Formula  Symmetry  System  Method  Remark  Result  measured
AgAlTe2  I-42d  -  r²SCAN  -  density 5.27 g/cc; decomposition energy (negative if stable) -46 meV per atom; atomisation energy per atom 3.19 eV per atom  -
Sc4GeTe3  Cmmm, #65  -  r²SCAN  -  density 5.38 g/cc; decomposition energy (negative if stable) 16 meV per atom; atomisation energy per atom 4.61 eV per atom; DOS(E_F) 0.49 per eV per atom  -
Zn3TeSe2  Cc, #9  -  r2SCAN+rVV10  -  density 5.50 g/cc; decomposition energy (negative if stable) 14 meV per atom; atomisation energy per atom 2.88 eV per atom  -
KSr2TaO5  I4/mcm, #140  -  r²SCAN  -  ΔH_f -2.84 eV per atom  -
MgGa2SnAs4  I-42m, #121  -  r2SCAN+rVV10  -  bulk modulus K 64 GPa  -
BiSbTeSe2  R3m, #160  -  derived from perturbation theory for the dielectric response (r2SCAN)  -  maximum principal refractive index n_max 4.93; average Born effective charge of Bi 5.90 e  -
MnCoSi4  I4/m  -  r²SCAN  -  density 4.91 g/cc; decomposition energy (negative if stable) 193 meV per atom; atomisation energy per atom 4.56 eV per atom; DOS(E_F) 0.26 per eV per atom  -
La4As3S  Cmmm  -  r2SCAN+rVV10  -  net magnetization 0.00 μB/atom  -
Li7TaO6  R3, #146  -  HSE  -  computed smallest direct band-gap energy E_g,dir 6.36 eV  -
CaAg2Al3  P6/mmm  (30-31) surface  r²SCAN  -  surface formation energy 1.10 J/m²  -
Ti2InN  P63/mmc  spin-orbit: if heavy  isotropic Eliashberg theory in r2SCAN  -  T_c (isotropic Migdal–Eliashberg) 1.1 K  superconducting temperature = 7.3 K (Cr2AlC type, polycrystal, resistivity)
Y5GaS4  I4/m  -  r2SCAN with the coupling to phonons  -  linear specific heat coefficient γ_el (r2SCAN, incl. any SOC correction) 8.83 mJ/(mol K²)  -
NpIrSn  Amm2, #38  -  r²SCAN  -  max. atomic moment 3.61 μ_B; net magnetization 0.00 T; Fermi-level spin polarization magnitude 0.00 %; lowest energy among non-FM spin configurations, referenced to FM -13 meV per magnetic atom  -
HgCd2  I4/mmm, #139  -  r²SCAN  -  ΔH_f 0.00 eV per atom  -
KMgP  P4/nmm  -  r²SCAN  -  average volume per atom 24.8 Å³ per atom  -
Sc3GaN  Pm-3m, #221  -  r²SCAN  -  r2SCAN resistivity of a square wire of width 8 nm at room temperature, including any spin-orbit correction 49.4 μΩ·cm; Drude momentum relaxation time of electrons at room temperature in r2SCAN, with any spin-orbit coupling correction included 23.0 fs; electrical resistivity due to phonon scattering at 77 K in the Ziman approximation, using r2SCAN with any correction for spin-orbit interaction 1.85 μΩ·cm; plasma frequency (r2SCAN, with any SOC correction) 3.11 eV; relative increase in electron-phonon resistivity with temperature at room temperature in r²SCAN (spin-orbit correction included, if any) 0.418 % per K; ratio of worst-direction to best-direction resistivity in r2SCAN, after any SOC correction 1.00  -
Cu4MnTe4  C2/m, #12  wavelength: 633, thickness: 10  r2SCAN, from the optical spectrum  -  Drude plasma energy ħω_p 3.28 eV  -
Ga2BiAs  I-42d, #122  temperature: 300, mass of: Bi, mass: 121.8  Boltzmann equation in r2SCAN+rVV10, with Bi's mass set to 121.8  without scattering by electrons  κ_l,avg (300 K, BTE, r2SCAN, mass of one element modified) 14.02 W/(m K); phonon thermal conductivity κ_ph in the highest-κ direction at room temperature, from the Boltzmann equation with r2SCAN and a modified mass for one element 14.41 W/(m K); κ_lat along the lowest-conductivity axis (T = 300 K, BTE, r²SCAN, mass of one atomic species changed) 13.22 W/(m K); ratio of maximum to minimum directional lattice thermal conductivity at room temperature from the Boltzmann transport equation with r2SCAN and an altered atomic mass for one element 1.09; r2SCAN BTE isotope-pure κ_ph at room temperature, averaged over directions, with one element assigned a different mass 14.14 W/(m K); κ_ph,a (300 K, r2SCAN BTE, modified mass for one atomic species) 14.41 W/(m K)  -
Sm3Cu4Ge4  Immm  -  r²SCAN  -  average volume per atom 18.2 Å³ per atom  -
Sn3S4  C2/m, #12  -  AMSET without the carriers' screening of phonons (r2SCAN's bands fitted to HSE06's, with spin-orbit coupling)  -  Fröhlich scattering fraction for holes in the impurity-free crystal at 600 K 97 %; ratio of the maximum p-type power factor along the best axis to the worst-axis power factor at the same carrier concentration (AMSET, 600 K) 9.0; doping-optimised p-type AMSET power factor along the most favourable axis at 600 K 18.1 μW/(cm K²); p-type conductivity at p = 10¹⁹ cm⁻³ and 600 K (AMSET) 35 S/cm; AMSET carrier mobility at a p-type doping level of 10¹⁹ cm⁻³ and T = 600 K 22 cm²/(V s)  -
HfZrS6  Pm, #6  -  r2SCAN+D4  -  ΔH_f -1.42 eV per atom  -
Li3CaGa2  C2/m  -  GGA-PBEsol  -  computed band gap 0.00 eV  -
AgMgGaTe3  Cm, #8  temperature: 300, mass of: Mg, mass: 107.9  Boltzmann equation in r2SCAN+rVV10, with Mg's mass set to 107.9  -  κ_l,avg (300 K, BTE, r2SCAN, mass of one element modified) 1.86 W/(m K); phonon thermal conductivity κ_ph in the highest-κ direction at room temperature, from the Boltzmann equation with r2SCAN and a modified mass for one element 2.29 W/(m K); κ_lat along the lowest-conductivity axis (T = 300 K, BTE, r²SCAN, mass of one atomic species changed) 1.64 W/(m K); ratio of maximum to minimum directional lattice thermal conductivity at room temperature from the Boltzmann transport equation with r2SCAN and an altered atomic mass for one element 1.40; r2SCAN BTE isotope-pure κ_ph at room temperature, averaged over directions, with one element assigned a different mass 1.87 W/(m K); mean fractional linewidth ⟨Γ/ω⟩ at room temperature from the phonon BTE (r2SCAN, one element assigned a different mass) 2.97 %  -
Zr3Ni3Sb4  I-43d  -  Boltzmann equation in r2SCAN  -  wave-like tunneling fraction of the lattice thermal conductivity at room temperature from the Boltzmann transport equation with r2SCAN 8.00 %; lattice thermal conductivity anisotropy ratio κ_max/κ_min at room temperature (BTE, r2SCAN) 1.00; smallest principal value of the lattice thermal conductivity tensor at room temperature from the Boltzmann transport equation with r²SCAN 3.82 W/(m K); mean fractional phonon linewidth ⟨Γ/ω⟩ at room temperature from r²SCAN 0.8 %; orientation-averaged phonon thermal conductivity at room temperature from r²SCAN Boltzmann transport calculations 3.82 W/(m K)  thermal conductivity = 4.3 W/(m K) (polycrystal, 295 K, measured total thermal conductivity)